Computed values

crystal  symmetry  system  functional  remark  VBM depth below vacuum [eV]  experiment
Sb2Te3  -  ultrathin sheet  r²SCAN+rVV10  -  5.24  -
β-Sn3N4(0001) slab  -  d_slab = 6.9 Å  RPBE  -  4.94  Sn3N4 (Fd-3m): ionisation energy 5.9 eV (film)
monoclinic ordered Ga0.75Al0.25N(0 1 0) slab  C2/m  d_slab = 7.5 Å  r²SCAN+D4  -  4.78  -
monoclinic ZrO2(0 0 1) slab  P21/c  d_slab = 10.4 Å  PBE0@PBE  -  8.63  -
MgCdS2  P3m1  (11-20) surface, 12.2 Å film  r²SCAN+rVV10  -  6.52  -
monoclinic AuAsP2Se7  C2  ultrathin sheet, 1-layer  LDA  doubtful  5.10  -
BiSbTe3  C2/m  sheet, 1 layer  PBE+D3  -  5.10  -
Sb2SSeI2  Pmc21  sheet, 2 layers  HSE06@PBE  -  6.49  -
c-BP(1 1 0) slab  -  d_slab = 9.5 Å  SCAN  -  5.80  -
rhombohedral InAlO3(11-20) slab  R3c  d_slab = 5.2 Å  optB88-vdW  -  6.68  -
romarchite (SnO)  -  ultrathin sheet, 2-layer  PBE+D3  -  4.48  SnO (P4/nmm): ionisation energy 4.65 eV (film, p-type, measured in air, photoelectron spectroscopy in air)
trigonal LuF3(10-10) slab  P-3m1  d_slab = 10.1 Å  PBEsol  -  8.60  -
tetragonal PbSnO2  P4/nmm  ultrathin sheet, 5-layer  r²SCAN+D3(BJ)  doubtful  3.35  -
orthorhombic TiO2(0 1 0) slab  Pnma  d_slab = 9.2 Å  HSE06  -  8.38  TiO2 (anatase, I41/amd): ionisation energy 7.3 eV (valence band maximum relative to vacuum)
SnSSe  Pmn21  sheet, 2 layers  PBE+D3(BJ)  -  6.11  -
KLaTi2O6  I-42m  (100) surface, 10.9 Å film  PBE0  -  7.56  -
Hf4S3Se5  -  sheet  HSE06  -  6.24  -
rock-salt NaCl(1 1 0) slab  -  d_slab = 7.9 Å  PBE  -  6.35  NaCl (Fm-3m): ionisation energy 8.54 eV (photoelectric threshold)
Cd2HgZn2S5  R3m  (11-20) surface, 6.0 Å film  HSE03  -  6.49  -
trigonal ordered GaTe0.5Se0.5  P-3m1  ultrathin sheet, 2-layer  HSE06  -  5.80  -
orthorhombic Al2SiO5(0 0 1) slab  Cmcm  d_slab = 9.1 Å  PBEsol  -  7.98  -
hexagonal MoTe2  -  ultrathin sheet, 3-layer  vdW-DF-cx  -  4.88  MoTe2 (P63/mmc): ionisation energy 4.9 eV ((0001) face, photoemission)
monoclinic ordered Sb2S1.5Se1.5  P2/m  ultrathin sheet, 2-layer  PBE+D3  -  5.29  -
orthorhombic ordered Sn0.5Si0.5O2(0 1 0) slab  Cmmm  d_slab = 9.8 Å  LDA  -  7.22  -